{"compound": "SrY2Te4", "space_group": "P2/m", "method": "r²SCAN", "shear modulus μ [GPa]": 21, "Young's modulus (Y) [GPa]": 52}
{"compound": "Cu3ScO6", "space_group": "Cmmm", "method": "r2SCAN+U", "net magnetization [Bohr magnetons per atom]": 0.0}
{"compound": "SnGe2Si", "space_group": "I-42d, no. 122", "method": "r²SCAN", "E_f [eV atom⁻¹]": 0.0}
{"compound": "In2Ba3O6", "space_group": "I4/mmm, no. 139", "method": "the RPA on the volume (on r2SCAN's orbitals)", "V0 (RPA) [Å3/atom]": 17.30, "experiment": "volume = 17.29 Å³/atom (diffraction)"}
{"compound": "Mn2NiTl2O6", "space_group": "R-3, no. 148", "method": "r2SCAN+U", "remark": "the magnetic order is undecided", "net magnetization [Bohr magnetons per atom]": 0.4}
{"compound": "CaB2C6", "space_group": "Cmmm, no. 65", "method": "r²SCAN", "V/N [Å3/atom]": 12}
{"compound": "K3SiTe3", "space_group": "C2/m, no. 12", "method": "r²SCAN", "bulk modulus B [GPa]": 16}
{"compound": "CdTi2C MAX phase", "method": "r²SCAN", "bulk modulus B [GPa]": 124}